Simulation summary

| formula | space group | system | functional | remark | result | experimental value |
|---|---|---|---|---|---|---|
| CaZnCl<sub>4</sub> | #88 | - | SevenNet-0 (machine-learned potential) | - | c<sub>44</sub> 8.85 GPa; highest Gamma-point phonon wavenumber of the calculated cell 279.0 cm⁻¹; VRH Poisson's ratio 0.343; isotropic aggregate V<sub>P</sub> 4.211 km/s; transverse elastic wave velocity in the polycrystal 2.057 km/s; Debye temperature from elastic constants 237.5 K | - |
| Ga<sub>2</sub>Te<sub>5</sub> | #12 | neutral Ga vacancy defect, in the tellurium-rich limit, using a cell of 35 atoms | HSE06+D3(BJ) | doubtful: it includes the strain energy of another functional's geometry | formation energy E<sub>f</sub> 1.99 eV | - |
| VMo<sub>5</sub>(100) surface | #65 | t<sub>film</sub> = 8.8 Å | vdW-DF3-opt2 | - | WF 4.82 eV | - |
| scheelite-type SrMoO<sub>4</sub> | - | - | PBEsol | - | directionally averaged hole effective mass (harmonic mean) 2.483 mₑ; modulus of rigidity (Hill average) 33.95 GPa; modulus of elasticity (Hill average) 88.03 GPa; c<sub>11</sub> 120.2 GPa; c<sub>12</sub> 61.37 GPa; c<sub>13</sub> 46.42 GPa | shear modulus 33.4 GPa (Hill average from single-crystal elastic constants, ultrasonic pulse), Young's modulus 87 GPa, C11 119 GPa (ultrasound velocities), C12 59.9 GPa (tetragonal), C13 48 GPa (ultrasound velocities) |